Q: What does rev-vdW-DF2 give for NbMoS4 (niobium molybdenum sulfide) (space group Pmmn, #59)?
A: The cell volume per atom is 19 Å³/atom.

Q: What does r2SCAN give for Hf2NbWC4 (hafnium niobium tungsten carbide) (space group C2/m, #12)?
A: The cell volume per atom is 12 Å³/atom.

Q: What does PET-OMat-S (machine-learned potential) give for intermetallic ZrAu2Al (space group P6_3/mmc, #194)?
A: The cell volume per atom is 19 Å³/atom.

Q: What does r2SCAN give for Li4YLu3Pt4Ge4 (space group P-43m)?
A: The cell volume per atom is 17 Å³/atom.

Q: What does SevenNet-l3i5 (machine-learned potential) give for PtAuGa2 (space group Pmc21)?
A: The cell volume per atom is 18 Å³/atom.

Task: estimate the r2SCAN result for Hf5NbC3 (hafnium niobium carbide) (space group P31m, #157).
Answer: cell volume per atom 16 Å³/atom

Q: What does r2SCAN give for Sc4SbP2S (space group Cmmm, #65)?
A: The cell volume per atom is 20 Å³/atom.

Q: What does PBEsol give for Ti2AlC MAX phase?
A: The cell volume per atom is 14 Å³/atom.

Task: estimate the r2SCAN result for Pb5STe3Se (space group Imm2, #44).
Answer: cell volume per atom 32 Å³/atom

Task: estimate the WC result for chalcopyrite CdSnSb2.
Answer: cell volume per atom 34 Å³/atom

Task: estimate the r²SCAN+rVV10 result for intermetallic MnNi3 (space group P6_3/mmc, #194).
Answer: cell volume per atom 11 Å³/atom
In experiments on MnNi3 (Pm-3m), the volume is 11.60 Å³/atom (diffraction).

Task: estimate the MACE-MPA-0 (machine-learned potential) result for intermetallic Fe5Ga (space group C2/m, #12).
Answer: cell volume per atom 12 Å³/atom

Q: What does r²SCAN+rVV10 give for Fe3Al5 (space group P4/mmm)?
A: The cell volume per atom is 12 Å³/atom.

Task: estimate the PBEsol result for CuCdHgAlS4 (space group I-4, #82).
Answer: cell volume per atom 21 Å³/atom

Task: estimate the PBEsol result for BaGe3TeSe3 (space group Cm, #8).
Answer: cell volume per atom 27 Å³/atom

Task: estimate the PET-OMat-S (machine-learned potential) result for Mg4Zr4PdAu3In4 (space group P-43m, #215).
Answer: cell volume per atom 20 Å³/atom

Q: What does rVV10 give for As4SO3 (space group P1, #1)?
A: The cell volume per atom is 19 Å³/atom.

Task: estimate the PBEsol+D3 result for CaF2 (space group Fm-3m).
Answer: cell volume per atom 13 Å³/atom
Experiment gives it a volume of 13.59 Å³/atom (diffraction).

Q: What does PBEsol give for Mg2Cd4S2Te3Se (space group C2, #5)?
A: The cell volume per atom is 24 Å³/atom.

Q: What does PBEsol give for RbCdInI5Br (space group P1)?
A: The cell volume per atom is 43 Å³/atom.

Q: What does PET-OMat-S (machine-learned potential) give for intermetallic HgSnBi2 (space group R-3m, #166) (remark: doubtful: it relaxed to a cell whose proportions differ from the given one's by over 8%)?
A: The cell volume per atom is 31 Å³/atom.

Q: What does PBEsol give for DyCuSi (dysprosium copper silicide) (space group P6_3/mmc, #194)?
A: The cell volume per atom is 18 Å³/atom.
Measurements on DyCuSi (P63/mmc) find a volume of 18.40 Å³/atom (diffraction).

Task: estimate the PBEsol result for HfO2 (hafnium oxide) (space group Pbcn, #60).
Answer: cell volume per atom 12 Å³/atom
In experiments on HfO2 (P21/c), the volume is 11.53 Å³/atom (diffraction).

Task: estimate the PBEsol result for MgCuAs (magnesium copper arsenide) (space group P3m1, #156).
Answer: cell volume per atom 17 Å³/atom
Experiment gives MgCuAs (P4/nmm) a volume of 16.31 Å³/atom (diffraction).

Q: What does PET-OMat-S (machine-learned potential) give for HfTi2Pt2NiAl3 (space group Amm2, #38)?
A: The cell volume per atom is 16 Å³/atom.

Q: What does MACE-MPA-0 (machine-learned potential) give for Cu2InAlS2Se2 (space group C2, #5)?
A: The cell volume per atom is 22 Å³/atom.

Task: estimate the PBEsol result for intermetallic Y2Sc2Ag3Hg5 (space group P1, #1).
Answer: cell volume per atom 21 Å³/atom

Task: estimate the SOGGA result for Cu2HgSnSe3S (space group Cm, #8).
Answer: cell volume per atom 23 Å³/atom

Q: What does SevenNet-l3i5 (machine-learned potential) give for Pb2Mg2As2O8ClF (space group C2, #5)?
A: The cell volume per atom is 15 Å³/atom.

Task: estimate the PBEsol result for ZnAl2SeTe3 (space group P1, #1).
Answer: cell volume per atom 28 Å³/atom

Q: What does BEEF-vdW give for Ag5ZnAs (silver zinc arsenide) (space group P4/mmm, #123)?
A: The cell volume per atom is 20 Å³/atom.

Q: What does PET-OMat-S (machine-learned potential) give for B2PAs (space group I-42d, #122)?
A: The cell volume per atom is 13 Å³/atom.